Computed values

PBE+D3(BJ) gives a sheet of InAlS3 [Cm] (1 layer) (remark: doubtful) an ionisation energy of 6.50 eV.
PBEsol gives CdSb(001) [#61] (d$_{slab}$ = 8.5 Å) an ionisation energy of 4.50 eV.
In experiments on GeSe (orthorhombic (GeS-type, Pnma)), the ionisation energy is 5.47 eV (photoemission). HSE06@PBE gives a 2D slab of orthorhombic GeSe (layer count 4) an ionisation energy of 4.80 eV.
revPBE predicts that a 2D slab of ordered GeAs$_{0.5}$P$_{0.5}$ has an ionisation energy of 5.32 eV.
HSE06@PBE predicts that a 2D slab of BiSbTe$_{3}$ [#11] (1 monolayer) has an ionisation energy of 5.25 eV.
RPBE predicts that a sheet of CaH4CdO4 has an ionisation energy of 4.72 eV.
PBE+D3(BJ) predicts that a 2D slab of ordered Sn$_{0.5}$Ge$_{0.5}$Se$_{2}$ [#12] (layer count 2) has an ionisation energy of 5.68 eV.
revPBE predicts that a 2D slab of Ga$_{3}$Te$_{2}$Se has an ionisation energy of 5.03 eV.
r²SCAN predicts that a 2D slab of MnPS$_{3}$ (remark: not the ground state) has an ionisation energy of 5.36 eV.
AM05 gives the (001) surface of CdO [Fm-3m] (4.7 Å film) an ionisation energy of 4.87 eV.
PBE+D3 predicts that 3R-CuInO$_{2}$(11$\bar{2}$0) (d$_{slab}$ = 5.0 Å) has an ionisation energy of 4.67 eV.
HSE06@PBE predicts that ordered Hf$_{0.5}$Zr$_{0.5}$O$_{2}$(100) [#59] (d$_{slab}$ = 8.9 Å) has an ionisation energy of 6.26 eV.